crystal  space group  theory  volume [Å³/atom]  observed
intermetallic Mn2FeOs5  No. 38  DFT-r2SCAN  13.4  -
K4BeAs2  R-3m  r²SCAN+rVV10  33.6  volume = 34.33 Å³/atom (diffraction)
TlPbY15Ni15O56  No. 12  r²SCAN+U  10.9  -
GaSnS3Cl  No. 148  r²SCAN+rVV10  25.2  -
Co2TaGe (cobalt tantalum germanide)  No. 139  DFT-r2SCAN  12.9  -
LiUO3Br  No. 74  r²SCAN+D4  19.4  -
V2Ge2N  P63/mmc  DFT-r2SCAN  13.1  -
KPt4  R-3m  DFT-r2SCAN  18.8  -
MgZn2BeS4 (magnesium zinc beryllium sulfide)  No. 7  DFT-r2SCAN  18.9  -
NiZr8As4Te8  No. 160  DFT-r2SCAN  26.5  -
NbRuAs (niobium ruthenium arsenide)  No. 62  DFT-r2SCAN  15.3  -
ScGaO3 (scandium gallium oxide)  No. 62  r²SCAN+rVV10  11.7  -
PbScS2 (lead scandium sulfide)  No. 166  DFT-r2SCAN  25.0  -
Tl2Cu7Mg16Al7Se32  No. 38  r²SCANh  24.6  -
Nd3Cu2Hf(PO4)(SO4)3(TeO3)4  No. 1  r²SCAN+U  13.7  -
KBaZrTaO6  No. 216  DFT-r2SCAN  13.8  -
La3V2N6 (lanthanum vanadium nitride)  No. 139  DFT-r2SCAN  13.8  volume = 14.01 Å³/atom (diffraction)
LaI2F  I4/m  r²SCAN+rVV10  36.7  -
zirconium tritelluride (ZrTe3)  No. 12  r²SCAN+D4  29.5  ZrTe3 (P21/m): volume = 28.95 Å³/atom (293 K, diffraction)
Ti15VSi8 (titanium vanadium silicide)  No. 164  DFT-r2SCAN  14.8  -
LiGeSeS  No. 2  r²SCAN+D4  22.2  -
Mg20PdZr9O40 (magnesium palladium zirconium oxide)  No. 12  PBE0  12.8  -
intermetallic Ba4Pd  No. 63  DFT-r2SCAN  52.5  -
rhenium(III) bromide (ReBr3)  No. 166  r²SCAN+rVV10  29.8  -
ordered W0.5Mo0.5O3  No. 11  r²SCAN+U+rVV10  12.3  -
Pb3LaMo4O15N  P1  r²SCAN+rVV10  14.6  -
ScTiSb (scandium titanium antimonide)  No. 194  r²SCAN+rVV10  20.3  -
Tl2Sr4O7  Cmcm  DFT-r2SCAN  16.1  -
RbOCN  Ima2  r²SCANh  18.1  -
Na4Se2S  P42/mcm  DFT-r2SCAN  23.2  -
NaAuIn3Pb  Pmma  DFT-r2SCAN  26.0  -
Sr8MgAl3Nb4O24  No. 83  DFT-r2SCAN  12.0  -